Simulation summary

orthorhombic Al₃PAs₂ (Imm2, No. 44)
functional: DFT-HSE06
computed minimum direct energy gap: 2.282 eV

Fe2WMoO8 (P2), -1.6% biaxial strain in the (010) plane
functional: DFT-PBE
D(E) averaged from about 0.4 eV below to about 0.4 eV above E_F: 0.473 states/eV per atom
spin polarisation in the vicinity of the Fermi level: -99.39 %
maximum local spin moment: 3.610 μB
strain energy E_s: 4.452 meV per atom
direction-averaged in-plane stress σ_ip (positive for tension): -3.858 GPa

CeCo2GeSi (I4mm)
functional: DFT-PBE
D(E) averaged from about 0.2 eV below to about 0.2 eV above E_F: 1.230 states/eV per atom
spin polarisation in the vicinity of the Fermi level: 7.38 %
maximum local spin moment: 0.452 μB

rhombohedral ordered MgS₀.₆Se₀.₄ (R3m, No. 160)
functional: r2SCAN+rVV10
computed minimum direct energy gap: 3.267 eV

orthorhombic ruthenium diboride
functional: DFT-r2SCAN
heat of formation: -0.31 eV per atom

orthorhombic ordered SnCdSe₁.₅Te₀.₅ (Pmmm, No. 47), +2.25% biaxial strain in the (001) plane
functional: DFT-PBE
lattice parameter a: 4.344 Å
cell parameter along the b axis: 6.068 Å
unit-cell parameter c: 8.379 Å
crystal density: 6.216 g/cc
mean nearest-neighbour distance: 2.972 Å
shortest Sn–neighbor distance in the first coordination shell: 2.933 Å

rhombohedral bismuth antimonide (BiSb) (R3m, No. 160)
functional: DFT-r2SCAN
V/N: 34.2 Å^3/atom

hexagonal Ga₆N₅P (P-6m2, No. 187)
functional: HSE06@PBE
computed minimum direct energy gap: 0.981 eV

monoclinic ordered W₀.₇₅Mo₀.₂₅S₀.₅Se₁.₅ (Pm, No. 6)
functional: DFT (LDA)
remark: doubtful: it includes the strain energy of another functional's geometry
heat of formation: -0.74 eV per atom

In5Al3N8 (C2/m), +0.5% biaxial strain in the (010) plane
functional: DFT-r2SCAN
longest N bond length in the first coordination shell: 2.346 Å
lattice strain perpendicular to the (010) planes: -0.282 %

tetragonal Ru₃Co₂Ni (P4/mmm, No. 123), on the lattice of Fe3Co2Ni
functional: PW91
magnetization M: 0.51 μB per atom

monoclinic Pt₃NiGe₂Si₂ (Pm, No. 6)
functional: DFT-r2SCAN
remark: doubtful: it includes the strain energy of another functional's geometry
heat of formation: -0.52 eV per atom

hexagonal InGaO3 (P63/mmc)
functional: DFT (LDA)
V/N: 11.3 Å^3/atom
lab value: volume 11.42 Å³/atom (diffraction)

rhombohedral BiAlO₃ (R3m, No. 160), +1.5% biaxial strain in the (0001) plane, other dimensions held
functional: DFT (LDA)
electron effective mass m*: 0.27 m_0

LiC₁₂, freestanding sheet
functional: DFT-PBEsol
electron work function: 3.42 eV

TiPdSi4 (F222), at 20 GPa
functional: r2SCAN+rVV10
D(E) averaged from about 0.2 eV below to about 0.2 eV above E_F: 0.491 states/eV per atom